Benchmark for LiGaGeO4 (R-3)

Volume. Calculations give 12.42 Å³/atom with r2SCAN. Measurements give 12.41 Å³/atom (diffraction).